## NbTaC2 in R3m
PBE results
volume: 14.1 Å³/atom

## ZrSi2O6 in C222, biaxially strained by +2.4% in the (001) plane, cell otherwise fixed
rigid-ion Morse (force field) results
energy relative to the unstrained cell: 13.86 meV/atom
mean in-plane stress, positive in tension: 5.055 GPa

## Mg6BSi2 in P-62m
SevenNet-l3i5 (machine-learned potential) results
lowest optical phonon at the zone centre (negative if imaginary): 130.5 cm⁻¹

## TiMo2SnSe8 in C2/m, uniaxial [001] strain of -1%
PBEsol results
lattice constant a: 11.88 Å
lattice constant b: 6.731 Å
lattice constant c: 7.679 Å
density: 6.188 g/cm³
mean distance to the nearest neighbour: 2.543 Å
shortest distance from Sn to its first shell of neighbours: 2.737 Å

## Si2GeO6 in C2
MACE-MPA-0 (machine-learned potential) results
lowest optical phonon at the zone centre (negative if imaginary): 114.8 cm⁻¹

## AsI3 in R-3, uniaxial [1-100] strain of +2%
r2SCAN+D3(BJ) results
volume: 39.2 Å³/atom
observed: unstrained AsI3 (R-3): volume = 40.19 Å³/atom (diffraction)

## Tl2MoO6 in P-31m
PET-OMat-S (machine-learned potential) results
remark: without LO-TO splitting
top optical phonon: 710 cm-1

## Cd2ZnTe3 in Cm, +1% [001] uniaxial strain, lateral dimensions fixed
HSE06@PBE results
calculated smallest direct gap: 1.257 eV